Computed values

compound & space group & system & method & computed energy gap [eV] & lab value \\
\hline
ZnCd3Se4 & No. 7 & - & r²SCAN & 1.18 & - \\
Ga2PAs & P3m1 & -3% biaxial strain in the (10-10) plane & GGA-PBE & 0.49 & unstrained Ga2PAs (alloy, F-43m): band gap 2.0 eV (300 K) \\
Ga8P5As3 & No. 6 & under biaxial strain of +1% in the (100) plane & GGA-PBE & 0.84 & - \\
ZrTaSi4 & Pmma & - & r²SCAN & 0.00 & - \\